When Ta3Nb3CN2 (P3m1) is calculated with GGA-PBEsol, the mean atomic volume is 13.4 Å^3/atom.
Measurements on Co (P63/mmc) find a volume of 11.07 Å³/atom (diffraction). When hcp cobalt (P63/mmc, no. 194) is calculated with MEAM (force field), the mean atomic volume is 11.1 Å^3/atom.
Experiment gives TaC (Fm-3m) a volume of 11.04 Å³/atom (diffraction). We ran GGA-PBE on rock-salt tantalum carbide and found that its mean atomic volume is 11.1 Å^3/atom.
We ran PBE+U on RbSrMnO3 (Cmce, no. 64) and found that its mean atomic volume is 17.7 Å^3/atom.